| formula | space group | case | method | calculated smallest direct gap [eV] | expt. |
|---|---|---|---|---|---|
| GaIn2Sc4N7 | R3m | - | HISS | 3.349 | - |
| PbZrCaSrO6 | R3 | +1.6% [1-100] uniaxial strain | DFT-LDA | 2.490 | - |
| ordered Mg0.4Cd0.2Zn0.4Te | R3m | - | DFT (PBEsol) | 1.158 | - |
| Be2CdPbSe4 | I-4 | - | mBEEF | 2.167 | - |
| ZrS2 | P6_3mc | -4.5% (0001) biaxial strain | RS-DDH | 2.040 | - |
| ordered In0.75Al0.25As0.5Sb0.5 | Pmm2 | - | SCAN0 | 1.298 | - |
| SiO2 | P2_1 | under an applied pressure of 16 GPa | WC | 5.961 | SiO2 (P42/mnm) at ambient pressure: optical gap 8.75 eV (single crystal, 290 K, optical absorption threshold) |
| InGa7Se6S2 | P3m1 | at 2 GPa | HSE06+D3(BJ) | 1.799 | - |